Compound; Symmetry; Case; Theory; Remark; Result; experimental value
Mg₂VI₆; P3̄1m, trigonal; neutral I on the Mg site (I_Mg), 27-atom supercell, elemental reference states; rVV10; doubtful; E_form 4.06 eV; -
InGa₄NAs₄; Cm, monoclinic; neutral As on the Ga site (AsGa) (site 4 of 4), 30 atoms per supercell; DFT (r2SCAN); doubtful: the k-mesh, or the interpolation on it, may be too coarse; "net spin magnetization integrated over the cell 0.222 μ_B; largest atomic spin magnetic moment 0.023 μ_B"; -
CuHgO₂(010); C2/m, monoclinic; slab thickness = 6.0 Å; DFT-PBEsol; -; surface energy σ 1.24 J m⁻²; -
EuMg₂Sb₂; P3̄m1, trigonal; Y-for-Eu substitution (YEu), 1 out of 6; DFT-PBEsol; -; "spin polarization ratio near the Fermi energy 87.74 %; net spin magnetization integrated over the cell 35.38 μ_B; largest atomic spin magnetic moment 6.851 μ_B"; -
CuAl2-type Ta₂Ni; -; Fe-for-Ni substitution (FeNi), 1 out of 8; AM05; -; near-Fermi-level density of states (DOS, window half-width ≈ 0.4 eV) 0.941 states/eV per atom; -
MgCrF6; R-3; In substituting for Cr, 1 in 4; SCAN+rVV10; -; "net spin magnetization integrated over the cell 5.002 μ_B; largest atomic spin magnetic moment 1.668 μ_B"; -
Pd₅BiAs; P4/mmm, tetragonal; -; optB88-vdW; -; near-Fermi-level density of states (DOS, window half-width ≈ 0.4 eV) 0.529 states/eV per atom; -
Ta2S; P4/nmm; -; rVV10; -; volume per atom 17.9 Å^3/atom; Ta2S (Pbcm): volume = 17.35 Å³/atom (diffraction)